formula & space group & system & theory & remark & result & expt. \\
\hline
titanium dioxide & Fd-3m & - & HSE & - & theoretical lowest direct bandgap 4.615 eV & TiO2 (anatase, I41/amd): smallest direct gap = 3.5 eV \\
CdZnGa4O8 & F-43m & +1.2% uniaxial strain along [110] & HSE06@PBE & - & theoretical energy gap 3.55 eV & - \\
Mg2AsH & R-3m & pressurized to 10 GPa & GGA-PBEsol & doubtful & N(E) within ~0.2 eV of EF 0.036 states/eV per atom & - \\
Ba4SrZr5O15 & Cmmm & biaxially strained by +1.5% in the (001) plane & GGA-PBE & - & maximum first-shell Zr–neighbour separation r_max 2.152 Å; ε⊥ (normal to the (001) plane) -0.755 % & - \\
BaPbSr2Hf4O12 & I4/mmm & - & GGA-PBE & - & average volume per atom 14.5 Å^3/atom & - \\
Ge4N4OS & Cm & uniaxial strain ∥ [010]: -2% & LDA & - & average volume per atom 14.1 Å^3/atom & - \\
monoclinic zirconium dioxide & - & - & optB88-vdW & - & theoretical energy gap 3.68 eV & band gap = 5.5 eV \\
Si4Ge3Sn & P3m1 & - & GGA-PBEsol & - & average volume per atom 22.5 Å^3/atom & - \\
Ca5As3H & P6_3/mcm & biaxially strained by +2% in the (0001) plane & GGA-PBE & doubtful & average electron effective mass 0.41 mₑ & - \\
Zn4S3O & Cm & biaxially strained by -2.4% in the (010) plane & GGA-PBEsol & - & average volume per atom 16.8 Å^3/atom & - \\
Pb5Se2Te3 & C2/m & -1% biaxial strain in the (001) plane & r²SCAN & doubtful & harmonic mean of the directional hole effective masses 0.112 mₑ & - \\
LiPd2Sn & Fm-3m & - & GGA-PBE & without LO-TO splitting & ω_max(Γ) 340 cm⁻¹ & - \\
Na2CoGeO4 & Pmn2_1 & nonmagnetic calculation & GGA-PBEsol & - & ΔE vs. the FM-initialized calculation 1339 meV per Co atom & - \\
Cu3PS3 & R3c & - & PET-OMat-S (machine-learned potential) & without LO-TO splitting & ω_max(Γ) 415 cm⁻¹ & - \\
Pt10GaAlP2 & Pmmm & - & GGA-PBEsol & - & N(E) within ~0.4 eV of EF 0.208 states/eV per atom & - \\
L12 Ni3Fe & Pm-3m & biaxially strained by +1.6% in the (110) plane & SevenNet-l3i5 (machine-learned potential) & - & E_strain 6.320 meV per atom; average in-plane stress (tensile positive) 5.655 GPa & - \\
PtTe2 & P-3m1 & at 1.5 GPa & PBE+D3(BJ) & - & volume change -1.962 % & - \\
InGa4 & P4/nbm & - & r2SCAN+rVV10 & doubtful: it includes the strain energy of another functional's geometry & ΔEf 0.11 eV/atom & - \\
aluminum tantalate & P2/c & - & WC & doubtful: it includes the strain energy of another functional's geometry & energy difference ΔE with respect to the P-4m2 phase -181.1 meV per atom & - \\
Mg3CdO4 & Pm-3m & - & GGA-PBE & - & average volume per atom 11.0 Å^3/atom & - \\
Au4In7Sb & R3m & - & SevenNet-0 (machine-learned potential) & - & bulk modulus B0 47 GPa & - \\
BaFe2ZrO6 & P4/mmm & - & GGA-PBEsol & - & cell parameter a 3.768 Å; unit-cell parameter c 7.520 Å; mass density 6.784 g/cm³; mean nearest-neighbour (NN) spacing 2.019 Å & - \\
Hf2ZrTaO8 & Amm2 & uniaxial strain ∥ [010]: -4.5% & GGA-PBEsol & doubtful: the average over energy may be far from the value at the Fermi level itself, and can even change the other way & N(E) within ~0.4 eV of EF 0.318 states/eV per atom & - \\
Sc3AlN4 & Cmmm & - & r2SCAN+SOC & without LO-TO splitting & ω_max(Γ) 710 cm⁻¹ & - \\
ScAg2In & Fm-3m & - & WC & - & ΔEf -0.37 eV/atom & - \\
Cu2GaAlO4 & Pnnm & biaxially strained by -4.5% in the (001) plane & TASK & - & theoretical energy gap 2.66 eV & unstrained CuAl0.5Ga0.5O2 (alloy, R-3m): band gap = 2.84 eV (optical absorption) \\
LiCaMg2 & P4/mmm & biaxially strained by +2.4% in the (001) plane & GGA-PBEsol & - & average volume per atom 25.9 Å^3/atom & - \\
yttrium tantalate & P-4m2 & - & GGA-PBE & without LO-TO splitting & ω_max(Γ) 644 cm⁻¹ & YTaO4 (M fergusonite (monoclinic)): highest zone-centre phonon = 825 cm⁻¹ (Raman-active modes only, Raman spectroscopy) \\
In6N5P & P3m1 & - & PBE+D4 & - & theoretical energy gap 0.00 eV & - \\
Al4AsPO3 & P-6m2 & - & GGA-PBE & - & ΔEf -1.03 eV/atom & - \\
BaSrHfSnO6 & Pmmm & uniaxial strain ∥ [010]: +0.8% & GGA-PBE & - & E_strain 0.632 meV per atom; uniaxial stress (+ tensile, − compressive) 1.778 GPa & - \\
calcite-type SrCO3 & R-3c & +1.5% uniaxial strain along [1-100] & GGA-PBEsol & - & average electron effective mass 0.71 mₑ & - \\